rock-salt SrO (Fm-3m), at 12 GPa; GW (G0W0@LDA); calculated energy band gap: 5.28 eV [experiment: SrO (Fm-3m) at ambient pressure: band gap 5.8 eV]
BaSr₂NiO₄ (C2/c, No. 15), at 5 GPa; r2SCAN+rVV10; total magnetic moment per atom: 0.25 μB per atom
Zn2Hg2SeTe3 (P3m1), -2.4% biaxial strain in the (10-10) plane; DFT-r2SCAN; E_strained − E_unstrained: 8.364 meV per atom; mean in-plane stress σ∥ (positive = tensile): -1.876 GPa
KBiF₄ (I4₁/amd, No. 141); DFT-HSE06; C13: 46.50 GPa; C33: 122.2 GPa; C44: 25.59 GPa; Poisson's ratio from the Hill-averaged bulk and shear moduli: 0.323; aggregate compressional wave velocity VP: 4.240 km/s; aggregate shear-wave velocity VS: 2.170 km/s
YRuSi (P4/nmm, No. 129); DFT-PBEsol; bulk modulus K: 113 GPa
NbVC (P4/nmm, No. 129); PET-MAD-S 1.6 (machine-learned potential); bulk modulus K: 241 GPa
NaLi₂P (R3m, No. 160); SG4; wavenumber of the lowest-lying optical phonon at the Brillouin zone centre (negative if imaginary): 117.3 1/cm
GaAl₂N₃ (P3̄m1, No. 164); DFT-HSE06; calculated energy band gap: 4.31 eV [experiment: GaAl2N3 (alloy, P63mc): band gap 4.87 eV (film, optical transmittance and reflectance)]
YGa₃N₄ (Pmm2, No. 25); DFT-r2SCAN; lattice constant a: 3.313 Å; b-axis lattice constant: 6.786 Å; c lattice constant: 4.572 Å; ρ: 5.720 g cm⁻³; average nearest-neighbor distance: 1.988 Å
L12 TiCo3 (Pm-3m), +0.75% biaxial strain in the (001) plane; DFT-PBEsol; total magnetic moment per atom: 0.63 μB per atom
MoSnS2Te2 (C2); DFT-PBEsol (remark: doubtful: it relaxed to a cell whose proportions differ from the given one's by over 8%); formation energy: -0.13 eV/atom
double perovskite Ba₂ScSbO₆; DFT-PBEsol; formation energy: -2.83 eV/atom